Calculated properties

Q: What does HSE06@PBE give for a 2D form of HgSbSeS2 (biaxial strain ε_∥ = +3.2%)?
A: The electron affinity is 4.53 eV.

Q: What does r²SCAN give for Ge2VSbTe5 (P3m1, No. 156) (ε_biax = +0.8% in the (0001) plane)?
A: The computed band gap is 0.00 eV.

Q: What does GGA-PBEsol give for YSc (P-6m2) (+1.5% uniaxial strain along [0001])?
A: The lowest optical phonon at the zone centre (negative if imaginary) is 110.1 cm⁻¹.

Task: estimate the GGA-PBEsol result for Al5CuNiPt2 (P3m1, No. 156) (+0.75% uniaxial strain parallel to [0001]).
Answer: volume 16.2 Å³ per atom

Task: estimate the SevenNet-l3i5 (machine-learned potential) result for TaAlPb2O6 (P4/mmm, No. 123).
Answer: elastic constant C44 96.18 GPa, Poisson's ratio (Hill average) 0.265, longitudinal speed of sound in a polycrystal 5.607 km/s, transverse speed of sound in a polycrystal 3.169 km/s and elastic Debye temperature 451.0 K

Q: What does GGA-PBEsol give for In3Sc4N7 (Cm, No. 8)?
A: The formation energy is -1.09 eV per atom.

Task: estimate the GGA-PBEsol result for Ta4ZrC5 (R-3m, No. 166) (ε_biax = +1.5% in the (0001) plane).
Answer: strain normal to the (0001) plane -1.067 %

Q: What does LDA give for NbAs (niobium arsenide) (I41md, No. 109) (in the NbP lattice)?
A: The elastic constant C44 is 89.21 GPa, the Poisson's ratio (Hill average) is 0.323, the longitudinal speed of sound in a polycrystal is 6.885 km/s, the transverse speed of sound in a polycrystal is 3.520 km/s and the elastic Debye temperature is 472.8 K.
When unstrained NbAs (Weyl semimetal phase, I41md) is measured, the Debye temperature is 450 K (single crystal, calorimetric, thermal relaxation calorimetry).

Task: estimate the LDA result for a 2D form of GeBiSbS4 (+4% in-plane uniaxial strain perpendicular to the shortest lattice vector) (remark: doubtful).
Answer: work function 6.35 eV

Q: What does PBE+D3(BJ) give for Bi2Te3 (bismuth telluride) (R-3m, No. 166) (+1.6% (0001) biaxial strain, out-of-plane dimension fixed)?
A: The lowest optical phonon at the zone centre (negative if imaginary) is 39.91 cm⁻¹.

Task: estimate the rSCAN result for Mg14SiBi (Amm2, No. 38) (ε_biax = +1.5% in the (001) plane).
Answer: density of states within about 0.4 eV of the Fermi level 0.401 states/eV per atom

Q: What does GGA-PBEsol give for SnSiGe2 (R3m, No. 160) (+2% (10-10) biaxial strain, out-of-plane dimension fixed)?
A: The density of states within about 0.2 eV of the Fermi level is 0.062 states/eV per atom, the energy relative to the unstrained cell is 8.831 meV/atom and the mean in-plane stress, positive in tension is 2.815 GPa.

Task: estimate the LDA result for HgZn5Se6 (Pm) (-1% biaxial strain in the (001) plane).
Answer: mean electron effective mass 0.06 electron masses

Q: What does HSE06@PBE give for Zr2Hf3S10 (C2/m, No. 12) (+2% uniaxial strain parallel to [010])?
A: The computed smallest direct gap is 1.869 eV.

Task: estimate the GGA-PBE result for NbSi4C5 (P3m1, No. 156).
Answer: formation energy -0.08 eV per atom

Task: estimate the SevenNet-0 (machine-learned potential) result for SnPbO2Te (I4mm, No. 107).
Answer: lowest optical phonon at the zone centre (negative if imaginary) -44.51 cm⁻¹

Task: estimate the PBE+D3(BJ) result for calcite lutetium borate (R-3c, No. 167) (ε_biax = -2% in the (0001) plane).
Answer: volume 11.2 Å³ per atom
When unstrained LuBO3 (R-3c) is measured, the volume is 11.31 Å³/atom (diffraction).

Task: estimate the GGA-PBEsol result for Zr2N2S (P63/mmc, No. 194).
Answer: formation energy -1.84 eV per atom

Q: What does GGA-PBE give for Sn2GeC (P3m1)?
A: The lowest optical phonon at the zone centre (negative if imaginary) is 45.95 cm⁻¹.

Q: What does LAK give for ZrHf5N6 (P-6m2, No. 187)?
A: The density of states within about 0.4 eV of the Fermi level is 0.228 states/eV per atom.

Task: estimate the GGA-PBEsol result for a 2D form of CrOCl (chromium(III) oxychloride).
Answer: lowest optical phonon at the zone centre (negative if imaginary) 87.05 cm⁻¹

Task: estimate the GGA-PBEsol result for CuAu-ordered InGaSb2 (P-4m2).
Answer: density 5.635 g/cm³, mean distance to the nearest neighbour 2.706 Å, lattice constant a 4.466 Å, lattice constant c 6.324 Å and shortest distance from Ga to another atom 2.674 Å

Q: What does CHGNet 0.3.0 (machine-learned potential) give for half-Heusler BiNiMg (F-43m, No. 216) (at p = 1 GPa)?
A: The volume is 20.2 Å³ per atom.

Task: estimate the GGA-PBEsol result for Zn2Sn3O8 (C2/m) (at 3 GPa).
Answer: volume 12.1 Å³ per atom